Simulation summary

## SrMg2O3 (Immm)
GW (G₀W₀@PBEsol) results
computed smallest direct gap: 5.360 eV

## ordered In₀.₇₅Ga₀.₂₅Sb₀.₂₅As₀.₇₅ (Amm2)
GGA-PBEsol results
lowest optical phonon at the zone centre (negative if imaginary): 39.77 cm⁻¹

## As1 Ga1 In1 N1 (R3m)
LDA results
volume: 18.6 Å³ per atom

## Au3 Zn1 (P4/mmm)
SOGGA11 results
volume: 16.8 Å³ per atom
measured: Au3 Zn1 (Cmce): volume 16.26 Å³/atom (diffraction)

## Ba1 O6 Pd2 Ra1 (P3m1)
PET-MAD-S 1.6 (machine-learned potential) results
volume: 15.1 Å³ per atom

## Br5 Cs2 Mo1 O1 (I4mm), fixed Cs₂MoOCl₅ cell
r²SCAN results
largest spin moment on one atom: 0.471 μB

## Mg2CdN2 (I4/mmm)
HSE06 results
remark: doubtful
computed band gap: 0.47 eV

## Mo1 Ru1 Ta1 V1 (P4mm)
GGA-PBEsol results
remark: without LO-TO splitting
highest zone-center phonon: 308 cm⁻¹

## Ac1 Ag1 O1 Se1 (P4/nmm)
MACE-MPA-0+D3(BJ) (machine-learned potential) results
remark: without LO-TO splitting
highest zone-center phonon: 450 cm⁻¹

## As4 Be1 Cd1 Ge2 (I-4)
LDA results
volume: 21.6 Å³ per atom

## AuAg2In (Pmmm)
GGA-PBEsol results
phonon-limited resistivity at 300 K: 5.9 μΩ cm

## Br1 I1 Pb1 (R-3m), at 3 GPa
LDA results
remark: without LO-TO splitting
highest zone-center phonon: 157 cm⁻¹

## Cl4 K1 Pd1 Rb1 (Pmmm)
AM05 results
volume: 31.4 Å³ per atom

## InAu2Sb (R-3m), +1.6% uniaxial strain along [1-100]
r²SCAN results
volume: 22.9 Å³ per atom

## WAs2 (C2/m), +1% biaxial strain in the (001) plane
SCAN results
density of states within about 0.2 eV of the Fermi level: 0.374 states/eV per atom

## Ta2W4Ru (R-3m)
GGA-PBEsol results
volume: 15.9 Å³ per atom

## Ge1 S5 Sr4 (I4), at 2 GPa
PET-OMat-S (machine-learned potential) results
remark: without LO-TO splitting
highest zone-center phonon: 250 cm⁻¹

## Al1 Mo3 Nb2 (R-3m)
PET-OMat-S (machine-learned potential) results
formation energy: -0.09 eV per atom

## F6 Sc1 W1 (Fm-3m)
GGA-PBEsol results
density of states within about 0.2 eV of the Fermi level: 1.339 states/eV per atom
shear modulus (Hill average): 31.45 GPa
Young's modulus (Hill average): 85.70 GPa
elastic constant C11: 267.8 GPa
elastic constant C12: 21.80 GPa
elastic constant C44: 6.19 GPa

## Au1 Ga1 Hf1 (F-43m), (001) in-plane biaxial strain of +2%
TM results
computed smallest direct gap: 0.694 eV

## Mg1 Ni1 Zn1 (Imma)
optB86b-vdW results
density of states within about 0.2 eV of the Fermi level: 0.433 states/eV per atom

## W3Ti (Ama2)
optB88-vdW results
remark: doubtful
density of states within about 0.2 eV of the Fermi level: 0.919 states/eV per atom

## Mg3 Zr2 (R-3m), (0001) in-plane biaxial strain of +1%
PET-MAD-S 1.6 (machine-learned potential) results
energy relative to the unstrained cell: 1.482 meV/atom
mean in-plane stress, positive in tension: 1.027 GPa

## Br2 Cd1 Cl4 Cs1 In1 (C2)
GGA-PBEsol results
electron effective mass: 0.61 electron masses

## B2 In5 N1 Sb6 (R3m)
GGA-PBEsol results
formation energy: 0.29 eV per atom

## Rh3Cu6InSn2 (C2/m), +4.5% shear strain between [010] and [100]
optB86b-vdW results
density of states within about 0.4 eV of the Fermi level: 0.381 states/eV per atom

## ordered Ga₀.₂₅Al₀.₇₅Sb₀.₇₅As₀.₂₅ (Pmm2), (100) in-plane biaxial strain of +1.5%
SevenNet-l3i5 (machine-learned potential) results
remark: without LO-TO splitting
highest zone-center phonon: 291 cm⁻¹

## Cu1 Ge1 Sb1 Te1 (R3m), shear strain of +3.6% between the [0001] and [11-20] directions
r²SCAN results
mean distance to the nearest neighbour: 2.559 Å
shortest distance from Cu to its first shell of neighbours: 2.532 Å
longest distance from Cu to its first shell of neighbours: 2.555 Å

## Sc3InGa2N6 (P3m1)
PET-OMAD-S (machine-learned potential) results
volume: 10.8 Å³ per atom

## O4 Pb1 Sr3 (Amm2), (100) in-plane biaxial strain of +1.5%
GGA-PBEsol results
computed band gap: 1.81 eV

## tin(II) sulfide (SnS) (Cmc2₁), at 2 GPa
rev-vdW-DF2 results
volume: 23.3 Å³ per atom
measured: SnS (Pnma) at ambient pressure: volume 24.54 Å³/atom (diffraction)

## Cl1 F2 Na3 (P-3m1)
MS1 results
formation energy: -2.42 eV per atom